Calculated properties

crystal; space group; case; method; remark; result; experiment
cubic CoNbTaTi; No. 216; -; rSCAN; -; formation energy -0.01 eV per atom; -
scheelite-type CaMoO4; No. 88; +1.6% biaxial strain in the (100) plane; hybrid DFT (HSE06); -; "theoretical min. direct gap 5.026 eV; hole effective mass mh* harmonically averaged over directions 2.161 mₑ; strain energy per atom 2.400 meV per atom; average in-plane stress (tensile positive) 2.052 GPa"; unstrained CaMoO4 (I41/a): band gap 4.76 eV (single crystal, optical absorption edge)
tetragonal SiSn; No. 82; -1.6% biaxial strain in the (001) plane; DFT-PBEsol; doubtful: the gap is so narrow that the bands may be inverted; hole effective mass mh* harmonically averaged over directions 0.107 mₑ; -
triclinic C10H7F2N3O; No. 2; at 1 GPa; r2SCAN+rVV10; doubtful; hole effective mass mh* harmonically averaged over directions 1.953 mₑ; -
Ru4Cu; Immm; +2.4% biaxial strain in the (001) plane; DFT (r2SCAN); -; "N(E) within ~0.2 eV of EF 1.097 states/eV per atom; strain energy per atom 25.54 meV per atom; average in-plane stress (tensile positive) 12.10 GPa"; -
MgSnCl6; P312; -; hybrid DFT (HSE06); -; formation energy -1.26 eV per atom; -
trigonal Pb3SeTe3Zn; No. 156; -; DFT (LDA); without LO-TO splitting; highest phonon wavenumber at q = 0 (without LO–TO splitting) 189 1/cm; -
Pb2VMo2Se10; P-3m1; -; r2SCAN+rVV10; doubtful: it includes the strain energy of another functional's geometry; formation energy -0.28 eV per atom; -
tetragonal OSe2TeY; No. 129; -; DFT (r2SCAN); -; formation energy -1.70 eV per atom; -
Mn4CuPdNi2; Cmmm; at 10 GPa; DFT-PBEsol; -; total magnetic moment per atom 0.89 Bohr magnetons per atom; -
tetragonal PtRh2Sc3; No. 123; -3% biaxial strain in the (001) plane; DFT (r2SCAN); doubtful: the k-mesh, or the interpolation on it, may be too coarse; "N(E) within ~0.2 eV of EF 0.369 states/eV per atom; strain energy per atom 21.77 meV per atom; average in-plane stress (tensile positive) -4.778 GPa"; -
trigonal S6Sn5Te4; No. 156; -; r2SCAN+D3(BJ); -; volume 26.6 Å^3/atom; -
orthorhombic AsBa2BiCu2; No. 51; -; SOGGA; doubtful: it includes the strain energy of another functional's geometry; relative energy vs. the P-6m2 ordering with 0% heteroatomic pairs -12.51 meV per atom; -
triclinic C6H5IN2; No. 2; -; PET-MAD-S 1.6+D3(BJ) (machine-learned potential); -; volume 12.9 Å^3/atom; -
rhombohedral S2ScTl; No. 166; -; DFT-PBEsol; -; Debye characteristic temperature from elastic data 280.2 K; -
orthorhombic Hf2OSn; No. 43; at 6 GPa; r2SCAN+SOC; -; N(E) within ~0.2 eV of EF 0.229 states/eV per atom; -
tetragonal Al2CoFeIr2Zr2; No. 115; on the lattice of Ti2FeIr2CoAl2; DFT-PBEsol; -; total magnetic moment per atom 0.09 Bohr magnetons per atom; -
tetragonal In2MgSe4; No. 111; -; TPSSh; -; theoretical energy gap 1.88 eV; -
monoclinic La7O12Y; No. 6; -; vdW-DF; -; theoretical energy gap 2.48 eV; -
orthorhombic MnPt; No. 38; -; PET-OMat-S (machine-learned potential); not the ground state; volume 15.1 Å^3/atom; MnPt (P4/mmm): volume 13.79 Å³/atom (diffraction)
21H-CSi; No. 156; +1% biaxial strain in the (0001) plane; DFT (r2SCAN); -; "strain energy per atom 3.923 meV per atom; average in-plane stress (tensile positive) 5.969 GPa"; -
Ir2RhCu21; P2/m; -; hybrid DFT (HSE06); -; volume 12.3 Å^3/atom; -
CSe2; P42/mnm; started as P41212; HSE06+D3; -; volume 35.4 Å^3/atom; -
rhombohedral Nb2O8Sr3; No. 166; -; HSE06+BSE; -; "Eb (lowest direct exciton) 0.809 eV; spectral position of the lowest-energy bright exciton 5.156 eV; index of refraction at 589 nm (excitons included) 1.956"; -